FeCu3Se2S2 in Cmm2 was studied in optB88-vdW, where its volume equals 20 Å³ per atom. Within SevenNet-l3i5 (machine-learned potential), NbNi8 intermetallic in I4/mmm ((100)-plane biaxial strain: -0.75%) is found to have a volume of 11 Å³ per atom. yttrium scandium niobium carbide (YScNb3C4) in Cm was studied in PBEsol, where its volume equals 13 Å³ per atom. cadmium oxide (CdO) in Fm-3m (-1.5% [001] uniaxial strain) was studied in optB88-vdW, where its volume equals 13 Å³ per atom. Measurements on unstrained CdO (Fm-3m) find a volume of 12.94 Å³/atom (diffraction). Within PBEsol, ordered MgSn0.75Ge0.25P2 in P1 is found to have a volume of 24 Å³ per atom. Within PBEsol, ordered CoNiSn0.5Ge0.5 in Pmc21 is found to have a volume of 12 Å³ per atom. alpha-UH2O4 ((100)-plane biaxial strain: +2%) was studied in SevenNet-l3i5 (machine-learned potential), where its volume equals 11 Å³ per atom. Experiment gives unstrained UH2O4 (Pbca) a volume of 12.59 Å³/atom (diffraction). ordered BaZnGe0.5Sn0.5 in P-6m2 (-3% [0001] uniaxial strain) was studied in SevenNet-l3i5 (machine-learned potential), where its volume equals 30 Å³ per atom. Ru4FeAl3 intermetallic in P4/mmm (-0.75% [001] uniaxial strain) was studied in r2SCAN, where its volume equals 13 Å³ per atom. Within PBEsol, copper gold gallium selenide (Cu2AuGaSe4) in I-42m ((100)-plane biaxial strain: -1%) is found to have a volume of 22 Å³ per atom. Within r²SCAN+D3(BJ), ordered SnS1.25Se0.5Te0.25 in P3m1 is found to have a volume of 25 Å³ per atom. hafnium palladium silicide (HfPdSi) in Pnma ((001)-plane biaxial strain: -3%) was studied in PET-MAD-S 1.6 (machine-learned potential), where its volume equals 15 Å³ per atom. In the lab, unstrained HfPdSi (Pnma) shows a volume of 16.05 Å³/atom (diffraction).